First-principles data

r2SCAN+rVV10 predicts that Sc3Bi2As (Fddd) has a Sc 3d PDOS at EF (states/eV/Sc atom) of 0.22, a Bi 6s PDOS at EF (states/eV/Bi atom) of 0.001, a Bi 6p PDOS at EF (states/eV/Bi atom) of 0.11, an As 4s PDOS at EF (states/eV/As atom) of 0.001 and an As 4p PDOS at EF (states/eV/As atom) of 0.046.

r2SCAN meta-GGA gives Am2MoN4 (Fddd) an average Bader charge of Am of 1.85 e, an average Bader charge of Mo of 2.14 e and an average Bader charge of N of -1.46 e.

r2SCAN meta-GGA gives NbFeCo (Imma) a real permittivity ε′ at 633 nm of 1.3 and a dielectric loss factor ε″ at 633 nm wavelength of 31.

r2SCAN meta-GGA predicts that Ca2Cu(AsO4)2·2H2O (P21/c) has a mh at 3° to [001] of 6.3 m_e.

r2SCAN+rVV10 predicts that the 121Sb Mössbauer resonance in YSbSe3 (R-3) has a δ(Sb) relative to InSb of -8.06 mm/s, a Sb Mössbauer quadrupole coupling constant e²qQ of 0.33 mm/s, a principal component of the electric field gradient at the antimony site of -0.76 ×10²¹ V/m² and an EFG asymmetry parameter η at the Sb site of 0.00.

r2SCAN meta-GGA predicts that Cu6TaVSe8 (P-4m2) has a compression modulus of 39 GPa.

r2SCAN meta-GGA gives Mg3AgGa12 (P4/mmm) a real permittivity ε′ at 633 nm of -44 and a dielectric loss factor ε″ at 633 nm wavelength of 18.

r2SCAN meta-GGA predicts that MgTa5Ru6 (Immm) has a Ta 5d PDOS at EF (states/eV/Ta atom) of 0.80 and a Ru 4d PDOS at EF (states/eV/Ru atom) of 0.81.

r2SCAN+rVV10 gives C11H9NO2Se (P-1) an E_f of 0.01 eV atom⁻¹.

r2SCAN meta-GGA gives MgHf2Pd3 (P-3m1) a Hf 5d orbital occupancy per atom of 2.9, a DOS-weighted average of E − EF over occupied Hf 5d states of -2.85 eV, a Pd 4d orbital occupancy per atom of 9.2 and a DOS-weighted average of E − EF over occupied Pd 4d states of -3.90 eV.

r2SCAN meta-GGA predicts that AgAu2Zn2 (C2/m) has an imaginary part of the interband dielectric function at 0.5 eV of 30, an imaginary part of the interband dielectric function at 0.75 eV of 43, an imaginary part of the interband dielectric function at 1 eV of 38, an imaginary part of the interband dielectric function at 1.25 eV of 27, an imaginary part of the interband dielectric function at 1.5 eV of 15 and an imaginary part of the interband dielectric function at 2 eV of 9.7.

r2SCAN meta-GGA gives Cd2ZrF8 (I-42m) a conduction-band effective mass of 0.59 m_e.

r2SCAN meta-GGA gives ScTiIr (P-62m) an electronic density of states at the Fermi level N(EF) of 1.23 per eV per atom.

r2SCAN meta-GGA gives Ag2ZrS3 (C2/m) an electron effective mass for density of states calculations of 2.1 m_e, an effective conduction band density of states (300 K) of 7.6e+19 cm^-3, a gap to the next-higher conduction band of 0.24 eV, a hole effective mass of 1.8 m_e, a hole DOS effective mass of 4.0 m_e and a valence band effective density of states Nv at 300 K of 2e+20 cm^-3.

r2SCAN meta-GGA gives CuAsSe (Pnma) a principal component of the electric field gradient at the copper site of 2.85 ×10²¹ V/m², an EFG asymmetry parameter η at the Cu site of 0.49, a magnitude of CQ(Cu) of 15.1 MHz, a highest Cu NQR frequency of 7.87 MHz, a principal component of the electric field gradient at the arsenic site of -17.5 ×10²¹ V/m² and an EFG asymmetry parameter η at the As site of 0.28.

r2SCAN meta-GGA predicts that Pd5TlAs (P4/mmm) has a volume-normalised absorption cross-section of a small spherical particle in water over 400–700 nm of 18 μm²/μm³ and a volume-normalised absorption cross-section of a small spherical particle in water over 700–1350 nm of 3.7 μm²/μm³.

r2SCAN meta-GGA predicts that LaPdAlGe2 (I-4m2) has an intraband plasma frequency of 3.66 eV, a Fermi velocity vF (rms) of 3.97 ×10⁵ m/s, a ρ·λ of 16.5 ×10⁻¹⁶ Ω m², a minimum plasma frequency of 2.92 eV, a Drude plasma energy (maximum over directions) of 4.80 eV and a ρλ product along the best axis of 9.54 ×10⁻¹⁶ Ω m².

r2SCAN meta-GGA gives NaGeNbO5 (P21/c) a magnitude of CQ(Ge) of 9.68 MHz, a highest Ge NQR frequency of 1.48 MHz, a principal component of the electric field gradient at the niobium site of 4.31 ×10²¹ V/m², an EFG asymmetry parameter η at the Nb site of 0.55, a magnitude of CQ(Nb) of 33.3 MHz and a highest Nb NQR frequency of 5.42 MHz.

HSE06 hybrid DFT predicts that Ga2V2O7 (C2/c) has a maximum absolute local magnetic moment on V (atomic-sphere integration) of 0.75 Bohr magnetons.

r2SCAN+rVV10 gives SrSnSb2 (I4/mcm) an intensity reflection coefficient at 450 nm of 47 %, an intensity reflection coefficient at 550 nm of 49 %, an intensity reflection coefficient at 633 nm of 48 % and an intensity reflection coefficient at 650 nm of 47 %.

r2SCAN meta-GGA predicts that Fe2VAl (Fm-3m) has a ratio of bulk modulus to shear modulus of 1.46, a longitudinal sound velocity vL of 8.11 km s⁻¹, a vt of 4.85 km s⁻¹, a vm of 5.37 km s⁻¹, a Debye temperature of 712 K and an amorphous limit of the lattice thermal conductivity of 2.0 W/(m·K).

r2SCAN+rVV10 shifted to the HSE06 gap gives Na2PbUTe4 (P2/m) a n∞ of 2.84, an ε_inf of 8.05, a refractive index at a wavelength of 589 nm of 3.53, a birefringence Δn at long wavelengths of 0.287, a birefringence at 589 nm of 1.244 and an energy at which direct absorption first reaches 1 per micrometre of 1.79 eV.

r2SCAN meta-GGA gives SrAgAuZn2 (Imm2) a compression modulus of 64 GPa.

r2SCAN+U+rVV10 predicts that MnSn2I6 (P-31m) has a principal component of the electric field gradient at the iodine site of 4.91 ×10²¹ V/m², an EFG asymmetry parameter η at the I site of 0.84, a magnitude of CQ(I) of 81.7 MHz and a highest I NQR frequency of 22.2 MHz.

r2SCAN+rVV10 gives In2Te3 (indium(III) telluride) (C2/m) an electronic density of states at the Fermi level N(EF) of 0.14 per eV per atom.

r2SCAN meta-GGA predicts that MnNi2Ir6 (P-1) has an intraband plasma frequency of 3.22 eV, a Fermi velocity vF (rms) of 2.49 ×10⁵ m/s, a ρ·λ of 12.8 ×10⁻¹⁶ Ω m², a minimum plasma frequency of 2.39 eV, a Drude plasma energy (maximum over directions) of 3.94 eV and a ρλ product along the best axis of 9.02 ×10⁻¹⁶ Ω m².

r2SCAN meta-GGA predicts that LaYAg2 (P4/mmm) has a V/N of 25.8 A^3/atom.

r2SCAN meta-GGA gives La7Rh5In6Ge3 (P-6) an E_f of -0.86 eV atom⁻¹.

r2SCAN meta-GGA predicts that Sr2Pd5Ag5 (Pmmm) has a L* (CIELAB colour) of 79, a redness (a*) of 0.00, a b* of 1 and a C*ab of 1.

r2SCAN meta-GGA gives Pd6BP (P-31c) a (ρλ)_max (worst transport axis) of 25.3 ×10⁻¹⁶ Ω m².

r2SCAN+rVV10 gives C9H12O3 (P-1) a V/N of 8.3 A^3/atom. In the lab, it shows a volume of 8.92 Å³/atom (173 K, diffraction).

r2SCAN+U predicts that Ca2LaFe3O8 (Pmc21) has a principal component of the electric field gradient at the calcium site of 2.98 ×10²¹ V/m², an EFG asymmetry parameter η at the Ca site of 0.68, a magnitude of CQ(Ca) of 2.94 MHz, a highest Ca NQR frequency of 0.599 MHz, a principal component of the electric field gradient at the lanthanum site of -9.90 ×10²¹ V/m² and an EFG asymmetry parameter η at the La site of 0.11.